Computed values

formula	space group	system	functional	volume [Å³ per atom]	measured
La₂Au₂GeIn	P3m1, No. 156	+2% uniaxial strain along [1-100]	PET-OMat-S (machine-learned potential)	25.4	-
Al₂Ru₄NbTi	P4/mmm, No. 123	-2% biaxial strain in the (001) plane	PET-OMAD-S (machine-learned potential)	13.6	-
stannite-type HgCu₂GeS₄	-	-	DFT-PBEsol	19.5	volume 19.84 Å³/atom (diffraction)
Al₃Pt₂	P3̄m1, No. 164	-	DFT-PBEsol	15.9	-
4H-GeC	P6₃mc, No. 186	-	GFN1-xTB (tight binding)	12.4	-
SnPb₆AlZr₁₀	P3̄1m, No. 162	+1.5% uniaxial strain along [11-20]	MACE-MPA-0 (machine-learned potential)	23.1	-
GaPO₄	I4̄, No. 82	-	DFT (LDA)	14.0	GaPO4 (P3121): volume 12.74 Å³/atom (293 K, diffraction)
Ti₃NbSi₂Ge₂	Pmmm, No. 47	-	PET-OMat-S (machine-learned potential)	15.8	-